DFT results

anisotropic Eliashberg theory in PBEsol predicts that HfTaSe (No. 129) has a T_c (aniso. Eliashberg) of 1.0 K.

r²SCAN, from the Fermi surface gives ZrCl (No. 164) an average unscreened plasma frequency of 2.35 eV.

r²SCAN+rVV10 predicts that RbTh2PdAs3 (P-6m2) has a total magnetic moment per atom of 0.00 Bohr magnetons per atom.

DFT (r2SCAN) predicts that LiHfF₅ (No. 82) has an electronic part of the relative permittivity (ε_el) of 2.06, a lowest optical phonon frequency ω_opt(Γ) of 89 cm⁻¹ and a highest zone-centre vibrational frequency including the LO shift of 660 cm⁻¹.

r²SCAN+rVV10 predicts that Rb₂ZnI₄ (No. 11) has a cell volume per atom of 42.1 A^3/atom.

r²SCAN+rVV10 predicts that RbCuO (No. 139) has a pressure coefficient of the mean refractive index of 16.88 10⁻³ per GPa, a highest photoelastic stress coefficient of 17.3 per TPa, a max. AOFM for longitudinal acoustic waves of 17 10⁻¹⁵ s³/kg and a maximum n⁷p²/(ρv) for Brillouin scattering of 245.4 10⁻⁹ m² s/kg.

DFT (r2SCAN) predicts that Ta₂TcMn (No. 225) has a formation enthalpy of -0.32 eV per atom.

DFT (r2SCAN) predicts that Hf₂TcOs (No. 225) has a density of 15.69 g/cm^3, an energy relative to the most stable decomposition products of -12 meV atom⁻¹, an E_coh of 7.45 eV per atom and a N(E_F) of 0.71 per eV per atom.

DFT (r2SCAN) gives K₃MoO₃(PO₄) (No. 12) a formation enthalpy of -2.38 eV per atom.

r²SCAN, for the best-conducting or the mean polarisation predicts that TiWRe₂ (No. 225) has a lowest plasmon energy for the electric field along the most conductive direction or averaged over directions of 16.13 eV.

r²SCAN, from the optical spectrum gives AgBrF (P4/mmm) a plasma frequency of the conduction electrons of 4.58 eV.

hybrid DFT (HSE06) predicts that Ba₇TiSn₆O₂₁ (No. 148) has a total magnetic moment per atom of 0.00 Bohr magnetons per atom.

PET-OMAD, quasi-harmonic to first order (on a structure that the potential relaxed and DFT didn't) predicts that CsSrOs₄P₄ (No. 123) has a mean linear thermal expansivity at room temperature calculated with a machine-learned force field (MLFF) of 15.8 ppm/K, a Grüneisen parameter γ at room temperature (MLIP) of 1.34, a linear thermal expansion coefficient along the a axis at room temperature from a machine-learning potential of 0.7 ppm/K, a linear thermal expansion coefficient along the b axis at room temperature from a machine-learned potential of 0.7 ppm/K and a MLIP-predicted c-axis CTE at room temperature of 46.1 ppm/K.

self-consistent phonons (a learned potential corrected by r²SCAN, on DFT's structure as the potential relaxed it when warm) predicts that chalcopyrite CdGeP₂ (temperature: 300) has a lowest static mode wavenumber in the superlattice at room temperature from SCPH using an r2SCAN-corrected machine-learned force field of 44 cm⁻¹, a lowest cell-doubling ω_static (SCPH, 300 K, r2SCAN-corrected MLP) of 54 cm⁻¹, a static frequency of the lowest Γ-point optical phonon at room temperature from SCPH with an r2SCAN-corrected potential of 63 cm⁻¹, a lowest optical ω_static(Γ), if polar (SCPH, 300 K, r2SCAN-corrected MLP) of 63 cm⁻¹, an anharmonicity score σ^A at room temperature from SCPH using an r2SCAN-corrected MLIP of 0.19 and a SCPH atomic volume at room temperature using an r2SCAN-corrected potential of 22.62 A^3/atom. In the lab, CdGeP2 (I-42d) shows a volume of 22.15 Å³/atom (diffraction).

r²SCAN+rVV10 gives AgBSe2 (I-42d) a density of 6.09 g/cm^3, an energy relative to the most stable decomposition products of 45 meV atom⁻¹ and an E_coh of 3.85 eV per atom.

r²SCAN+D4 gives Al2CF2 (R3m) a total magnetic moment per atom of 0.00 Bohr magnetons per atom.

DFT (r2SCAN) gives La2AlSiH3 (Amm2) a formation enthalpy of -0.70 eV per atom.

DFT (r2SCAN) gives Sc3SnN (Pm-3m) a total magnetic moment per atom of 0.00 Bohr magnetons per atom.

DFT (r2SCAN) gives K₂(NO₃)I (No. 155) a formation enthalpy of -1.21 eV per atom.

DFT (r2SCAN) gives Mg₂VN₃ (No. 33) a calculated band gap of 2.59 eV.

DFT (r2SCAN) predicts that Cu₂SeI (No. 164) has a calculated band gap of 0.00 eV.

r²SCAN+rVV10 gives CaSiBr (No. 194) a density of 3.16 g/cm^3, an E_coh of 4.11 eV per atom and a N(E_F) of 0.23 per eV per atom.

hybrid DFT (HSE06) gives Sr(SCN)₂ (No. 12) a calculated band gap of 4.38 eV.

DFT (r2SCAN) predicts that Tl3In3TeS2 (P31m) has an electronic part of the relative permittivity (ε_el) of 18.97.

r²SCAN+rVV10 gives Y₃Ni₄B₄C₃ (No. 139) a total magnetic moment per atom of 0.00 Bohr magnetons per atom.

phonons alone in r²SCAN, at 300 K gives B1 ZrC an electron λ_mfp (300 K, r2SCAN) of 21.1 nm.

DFT (r2SCAN) predicts that half-Heusler ZrPtSn has an electronic part of the relative permittivity (ε_el) of 15.48.

r²SCAN, from the optical spectrum gives Li3Sn (P3m1) a plasma frequency of the conduction electrons of 3.27 eV.

r²SCAN+rVV10 gives LiAgGe₂Te₃ (No. 160) a formation enthalpy of -0.23 eV per atom.

Boltzmann equation in r²SCAN predicts that RaGeTeO₆ (No. 149) (temperature: 300) has an average lattice thermal conductivity at room temperature from the Boltzmann transport equation with r2SCAN of 7.67 W/(m K).

r²SCAN+rVV10 predicts that TiVSnC (P-3m1) has a fraction of incident solar radiation absorbed by a flat surface of 45 %, a quasi-static Q_LSPR (−ε_1/ε_2) at 633 nm of 0.00, a reflectance R at λ = 633 nm of 47 % and a 633 nm reflectivity contrast between light polarizations of 1 points.

rev-vdW-DF2 predicts that Li4H3 (P-3m1) has a density of 0.76 g/cm^3, an energy relative to the most stable decomposition products of 54 meV atom⁻¹ and a N(E_F) of 0.06 per eV per atom.